DFT results

- cubic TiW2Al (#225): r²SCAN E_form 0.2 eV atom⁻¹
- cubic Ag3VS4 (#215): r²SCAN net magnetic moment μ 0.0 Bohr magnetons per atom
- monoclinic Ba2WPN5 (#14): r²SCAN E_form -0.9 eV atom⁻¹
- monoclinic Fe6SiB (#11): r²SCAN modulus of rigidity 70 GPa, Young's modulus E 186 GPa
- orthorhombic LiMgZnCoMn2O8 (#36): r²SCAN+U ΔV/V0 on Li insertion (V0 = volume of the Li-free host) 3.3 %, average voltage for full Li extraction 4.09 V, avg. E_bind per Li atom 4.09 eV, ΔE vs. competing phases (all Li extracted) 39 meV per atom, strain ε_max on complete Li removal 2.6 %
- orthorhombic MgCo2O3 (#63): r²SCAN+U E_form -1.8 eV atom⁻¹
- Cu2NiHfO6 (R3): r²SCAN+U ρ_calc 7.42 g/cm³, formation energy with respect to competing phases 151 meV per atom
- orthorhombic Hf2ZrN4 (#63): the learned potential PET-MAD, at its own relaxed structure and not DFT's volume V after geometry optimisation with a machine-learned force field 11.88 Å³/atom, MLIP formation energy (MLIP-relaxed structures) -1.892 eV atom⁻¹, ΔE_MLIP vs. competing phases (all phases MLIP-relaxed) -18 meV per atom
- rhombohedral Ba2YBiO6 (#148): r²SCAN+rVV10 cell volume per atom 16 Å³/atom; vs experiment: Ba2YBiO6 (Fm-3m): volume 15.73 Å³/atom (diffraction)
- Cr5C2Se (Cmmm): r²SCAN (remark: the magnetic order is undecided) net magnetic moment μ 0.8 Bohr magnetons per atom
- Mo2FeNi3Si3 (Pnma): r²SCAN net magnetic moment μ 0.3 Bohr magnetons per atom
- trigonal LiCuMnSe2 (#156): r²SCAN B0 41 GPa